Calculated properties

stannite Cu2CdSiTe4 [I-42m]; PET-MAD-S 1.6 (machine-learned potential); atomic volume 28.0 A^3/atom
HfZrGe2O8 [C2/m], +0.5% uniaxial strain along [010]; HSE06@PBE; calculated bandgap energy 3.12 eV
titanium nitride; MACE-MPA-0 (machine-learned potential); G_VRH 163.9 GPa; E_Hill 401.4 GPa; single-crystal elastic constant C11 542.8 GPa; single-crystal elastic constant C12 92.25 GPa; single-crystal elastic constant C44 132.3 GPa; Poisson's ratio ν_H in the Hill approximation 0.224 [measured: shear modulus = 192 GPa (cubic), Young's modulus = 343 GPa, C11 = 625 GPa (cubic), C12 = 165 GPa (cubic), C44 = 170 GPa (cubic), Poisson's ratio = 0.22]
gallium arsenide, [110]–[001] shear strain: +3%; PBE+D3; lowest Γ-point phonon frequency excluding acoustic modes (imaginary reported as negative) 259.0 cm^-1
monoclinic ordered Ga0.25Al0.75P0.25As0.75 [Cm, no. 8], +1.6% [010] uniaxial strain; PET-MAD-S 1.6 (machine-learned potential); atomic volume 22.5 A^3/atom
trigonal Al2NP [P3m1, no. 156], (0001) biaxial strain, ε_∥ = +2.4%, ε_⊥ = 0; RPBE; calculated bandgap energy 0.00 eV
tetragonal ordered TiTa0.5Nb0.5Ru2 [P4/mmm, no. 123], uniaxial ε_[110] = +2%, ε_⊥ = 0; r²SCAN+rVV10 (remark: doubtful); D(E) averaged from about 0.2 eV below to about 0.2 eV above E_F 0.798 states/eV per atom
monoclinic Gd2Co2NiSi5 [C2/c, no. 15]; PBE+U; largest single-site spin moment (m_max) 6.890 Bohr magnetons
cubic Ca2OsH6 [Fm-3m, no. 225]; DFT-HSE06; calculated minimum direct energy gap 4.077 eV
Mn6GaSn [P-6m2]; MACE-MPA-0 (machine-learned potential); single-crystal elastic constant C44 44.85 GPa
gold; DFT (LDA); single-crystal elastic constant C44 40.11 GPa [measured: C44 = 42 GPa (fcc)]
hexagonal ordered W0.75Mo0.25S2 [P-6m2, no. 187], +2.4% [0001] uniaxial strain; PBE+D3(BJ); static relative permittivity 11.5